formula	symmetry	case	method	remark	computed band gap [eV]	measured
Ge1 Li1 Y1	P6₃mc, No. 186	-	PBEsol	-	0.0	-
Al1 In2 N1 P2	Imm2, No. 44	-	PBEsol	doubtful: the gap is so narrow that the bands may be crossed or inverted	0.0	-
cubic PbF₂	-	-	HSE06	-	5.8	band gap = 5.0 eV (cubic)
Ge1 Hf1 Ni1	F4̄3m, No. 216	-	PBEsol	-	0.6	-
sphalerite-type CdSe	-	-	rSCAN	-	1.0	band gap = 1.71 eV (zinc blende)
CaMg2	P6/mmm	-	r2SCAN+SOC	-	0.0	-
zinc-blende AlAs	F-43m	at 3 GPa	PBEsol	-	1.3	AlAs (F-43m) at ambient pressure: band gap = 2.23 eV
diamond (C)	-	+1.6% (001) biaxial strain, out-of-plane dimension fixed	PBE0@PBE	-	5.4	unstrained C (diamond, Fd-3m): band gap = 5.48 eV (298 K)
rutile GeO₂	P4₂/mnm, No. 136	-	HSE06@PBE	-	3.4	band gap = 4.68 eV (rutile, 10 K, optical absorption)
Ge3 Ta1	I4/mmm, No. 139	-	LDA	-	0.0	-
cubic BAs	-	-	PW91	-	1.3	band gap = 1.82 eV (cubic (zinc blende), single crystal, 300 K, UV-visible absorption)
I1 Li1	Fm3̄m, No. 225	-	GW (G0W0 from PBE)	-	5.9	band gap = 6.1 eV (rock salt, mostly low-temperature values)